Computed values

| crystal | space group | system | observed | method | remark | result |
|---|---|---|---|---|---|---|
| Ti3Cu4 | I4/mmm | +1% biaxial strain in the (001) plane | unstrained Ti3Cu4 (I4/mmm): volume = 13.86 Å³/atom (diffraction) | PET-OMat-S (machine-learned potential) | - | volume 14.1 Å³ per atom |
| Ti2TaAlC2 | P63mc | - | - | WC | - | density of states within about 0.4 eV of the Fermi level 0.334 states/eV per atom |
| PtAu2In | P4/mmm | - | - | mBEEF | - | density of states within about 0.2 eV of the Fermi level 0.450 states/eV per atom; mean Fermi velocity 6.775 10⁵ m/s |
| LuNbS4 | P2/c | - | - | GGA-PBEsol | - | energy of formation -1.32 eV per atom |
| Co2Fe | C2/c | +2.4% uniaxial strain along [010] | - | PBEsol+SOC | - | calculated band gap 0.00 eV |
| WNi3Pd | Cm | - | - | SevenNet-0 (machine-learned potential) | doubtful: it relaxed to a cell whose proportions differ from the given one's by over 8% | transverse speed of sound in a polycrystal 2.181 km/s; elastic Debye temperature 316.5 K |
| InCu2SiS4 | I-42m | - | - | DFT-LDA | - | volume 18.8 Å³ per atom |
| La2TiNbGe2 | P-4m2 | -1% biaxial strain in the (001) plane | - | HISS | - | lowest optical phonon at the zone centre (negative if imaginary) 84.99 cm⁻¹ |